Computed values

Calculations on Pt3Bi4Te2 (P31m) with DFT-PBEsol yield a bulk modulus K of 56 GPa.
Calculations on a Mn-for-Fe substitution (12-fold site) in Fe6Ga2N (P4/mmm) (1 out of 24) with DFT-r2SCAN yield a density of states within about 0.4 eV of the Fermi energy of 0.580 states/eV per atom, a degree of spin polarisation around E_F of -48.53 %, a net spin magnetisation per cell of 60.53 μ_B and a maximum spin magnetic moment on a single atom of 3.338 μ_B.
Calculations on Cd2Hg2STe3(11-20) surface (R3m) (slab thickness = 11.2 Å) with DFT-HSE06 yield a calculated band gap of 1.33 eV.
Calculations on In3PAs2(10-10) surface (P-3m1) (slab thickness = 6.8 Å) with DFT-HSE06 yield a calculated band gap of 0.00 eV. As measured, bulk In3PAs2 (alloy, F-43m) has a band gap of 0.7 eV (0 K, transmission edge and photoluminescence).
With optB88-vdW, we obtain for Ca4AuSnN2(010) surface (Amm2) (slab thickness = 5.2 Å) a WF of 3.18 eV.
With r2SCAN+D3(BJ), we obtain for an In-for-Zn substitution (3-fold site) in MgZn2WO6 (R3) (1 out of 8) a calculated largest energy gap near the Fermi level of 2.792 eV and a calculated energy gap between occupied and unoccupied states of 0.000 eV.
With DFT-HSE06, we obtain for Y3RhPd2InSn2(010) surface (Amm2) (slab thickness = 6.6 Å) (remark: doubtful) a density of states within about 0.2 eV of the Fermi energy of 0.333 states/eV per atom.
With HISS, we obtain for YNbSi(100) surface (I4/mmm) (slab thickness = 5.9 Å) a calculated band gap of 0.00 eV.
With DFT-HSE06, we obtain for CaC4O4(110) surface (I41/amd) (slab thickness = 4.9 Å) a VBM depth below vacuum of 7.84 eV.
Calculations on Fe6Co5Ni (P-3m1) with PBEsol+SOC yield a density of states within about 0.4 eV of the Fermi energy of 0.971 states/eV per atom, a maximum spin magnetic moment on a single atom of 2.699 μ_B and a largest absolute orbital contribution to an atom's magnetic moment of 0.068 μ_B.
With LAK, we obtain for the (110) surface of MgLa2O4 (Cmce) (10.0 Å film) a calculated band gap of 3.43 eV.
Calculations on AuSn5Sb4(100) surface (I4/mmm) (slab thickness = 8.5 Å) with HISS yield a WF of 4.94 eV.
With DFT (LDA), we obtain for a 2D slab of InSbS (Cm) (1-layer) (remark: doubtful) a VBM depth below vacuum of 6.64 eV.
With r2SCAN+D3(BJ), we obtain for a neutral Cl vacancy in Li2HOCl (P4mm) (40-atom supercell) a net spin magnetisation per cell of 1 μ_B and a maximum spin magnetic moment on a single atom of 0.017 μ_B.
Calculations on Fe4Co2PtNi9 (Pmmm) with DFT-HSE06 yield an E_form of -0.30 eV atom⁻¹.
With DFT-r2SCAN, we obtain for a neutral Sb antisite on the As site (site 1 of 2) in Al5PAs2Sb2 (R3m) (70-atom supercell) an average displacement of first-nearest-neighbor atoms away from the defect site of 0.148 Å and a largest displacement of a host atom of 0.165 Å.
Calculations on KCuS (Pnma) with DFT-PBEsol (remark: doubtful) yield a direction-averaged hole mass m_h (harmonic mean) of 0.932 m_0.
With PET-MAD-S 1.6 (machine-learned potential), we obtain for Cd4SnSe5 (I4/mmm) an E_form of -0.61 eV atom⁻¹.
With DFT-HSE06, we obtain for AgCd2AlO4(100) surface (I-42m) (slab thickness = 5.1 Å) a VBM depth below vacuum of 7.03 eV.
With DFT-PBEsol, we obtain for Zr3Co3Zn2Hg (Amm2) a V/N of 15.5 Å^3/atom.
Calculations on ordered MgSe0.5Te0.5(110) surface (P4/mmm) (slab thickness = 8.6 Å) with mBEEF yield a calculated lowest direct band-gap energy E_dir of 1.723 eV.
With r2SCAN+D3(BJ), we obtain for SrRh2Sn2 (P4/nmm) a density of states within about 0.4 eV of the Fermi energy of 0.536 states/eV per atom.
With DFT-PBEsol, we obtain for Ba4Cd2AsP3 (Cm) a calculated band gap of 0.65 eV.
Calculations on CrRu5 (Cm) with DFT-r2SCAN (remark: without LO-TO splitting) yield an ω_max(Γ) of 284 cm-1.